Simulation summary

Formula  Space group  System  experimental value  Theory  Remark  Result
monoclinic InAlO₃  C2/m, no. 12  In_{Al}⁰ center, 30-atom cell, chemical potentials of the pure elements  -  PBE+D3  doubtful: it includes the strain energy of another functional's geometry  E_form 4.42 eV
SnGe2S3  P3m1  (11-20) surface, 3.8 Å film  -  PBE  -  valence band maximum below the vacuum level 4.88 eV
B-Ta₂O₅ (001)  -  13.4-Å-thick slab  -  LDA  -  valence band maximum below the vacuum level 8.67 eV
InAl2Sb3  P1  Ge substituting for Al (site 4 of 4), 1 in 8  -  PBEsol  doubtful: it includes the strain energy of another functional's geometry  substitution energy E_sub 0.95 eV
rock-salt BaS  Fm-3m  neutral O interstitial, 32-atom cell, S-rich  -  MACE-MPA-0 (machine-learned potential)  -  E_form -1.24 eV
L10 NiCu  -  -  -  MACE-MPA-0 (machine-learned potential)  -  average volume per atom 11.5 Å^3/atom
tetragonal VNbO₄  I4₁md, no. 109  -  -  PBE  -  net spin moment 0.33 μB/atom
hexagonal WSSe  P6̄m2, no. 187  -  -  PBE+D3(BJ)  -  lattice constant a 3.214 Å; c lattice constant 12.47 Å; D_calc 8.780 g/cm3; mean nearest-neighbor separation 2.473 Å; average distance d_avg from W to the 6 nearest atoms 2.473 Å
TeSe  C2  (100) surface, 22.0 Å film  -  PBEsol  -  conduction band minimum below the vacuum level 4.74 eV
hexagonal MoP (112̄0)  -  9.7-Å-thick slab  -  PBE  -  specific surface energy 2.38 J/m2
Al6As5P  P31m  (10-10) surface, 18.1 Å film  -  r2SCAN+D3(BJ)-ATM  -  valence band maximum below the vacuum level 5.63 eV
tetragonal PbI₂ (001)  P4₂/mnm, no. 136  9.5-Å-thick slab  -  LDA  doubtful: it includes the strain energy of another functional's geometry  specific surface energy 0.23 J/m2
TaNbMoP3  Amm2  -  -  r2SCAN  -  average volume per atom 15.4 Å^3/atom
rhombohedral MgGeN₂  R3m, no. 160  -  MgGeN2 (Pna21): band gap 4.28 eV (film, optical transmittance)  HSE06@PBE  -  computed minimum direct band gap 1.501 eV
C15 ZrV2  Fd-3m  neutral V-on-Zr antisite, 24-atom cell  -  PBEsol  -  electronic density of states near the Fermi level (within about 0.4 eV) 1.762 states/eV per atom
monoclinic NbWTe₄  Cm, no. 8  isolated sheet, 1L nanosheet  -  r2SCAN+rVV10  doubtful: it includes the strain energy of another functional's geometry  E_form -0.19 eV atom⁻¹